Computed values

Task: estimate the LC-ωPBE result for defect stannite ZnGa2Se4 (I-42m).
Answer: computed band-gap energy 6.6 eV
Measurements on it find a band gap of 2.44 eV (defective stannite, single crystal, 0 K, temperature-dependent optical absorption).

Q: What does HSE06 give for eta-Ti3N2 (R-3m)?
A: The computed band-gap energy is 0.0 eV.

Task: estimate the HISS result for Mg4CoPt3Sb4 (P-43m).
Answer: computed band-gap energy 0.0 eV

Q: What does HISS give for orthorhombic perovskite strontium zirconate (Pnma) ((001) biaxial strain, ε = -1%)?
A: The computed band-gap energy is 6.2 eV.

Task: estimate the r2SCAN+rVV10 result for rhombohedral Cd5ZnSSe5 (R3) ((0001) biaxial strain, ε = +0.5%).
Answer: computed band-gap energy 1.3 eV

Q: What does HSE06 give for HfZn2Si (P4/mmm)?
A: The computed band-gap energy is 0.0 eV.

Task: estimate the HISS result for orthorhombic Cu2Al (Cmmm) (remark: doubtful: it relaxed to a cell whose proportions differ from the given one's by over 8%).
Answer: computed band-gap energy 0.0 eV

Q: What does PBEsol give for beta-Ga2O3 (C2/m) (-2% biaxial strain in the (001) plane)?
A: The computed band-gap energy is 2.4 eV.
When unstrained Ga2O3 (C2/m) is measured, the band gap is 4.7 eV (approximate value).

Q: What does HSE06 give for monoclinic BiAlS3 (P2_1/m)?
A: The computed band-gap energy is 2.2 eV.

Q: What does HSE06 give for orthorhombic Ag2GeSe2Te (Cmc2_1)?
A: The computed band-gap energy is 0.9 eV.

Q: What does HSE06 give for rhombohedral Ba3NiO4 (R-3c)?
A: The computed band-gap energy is 3.5 eV.

Task: estimate the evGW0@r2SCAN result for trigonal BaSr2ZrSn2O9 (P3m1).
Answer: computed band-gap energy 5.3 eV

Q: What does LDA (VWN) give for orthorhombic V3Cu (Cmmm) (in the unit cell of V3Pd)?
A: The computed band-gap energy is 0.0 eV.

Q: What does HSE06 give for Zr2VN3 (C2/m)?
A: The computed band-gap energy is 0.0 eV.

Q: What does PBE0-1/3 give for SrMg2NSb (P4/mmm)?
A: The computed band-gap energy is 0.4 eV.

Q: What does SCAN+rVV10 give for cubic Sc4P3Se (Pm-3m) (in the unit cell of Sc4As3Se)?
A: The computed band-gap energy is 0.0 eV.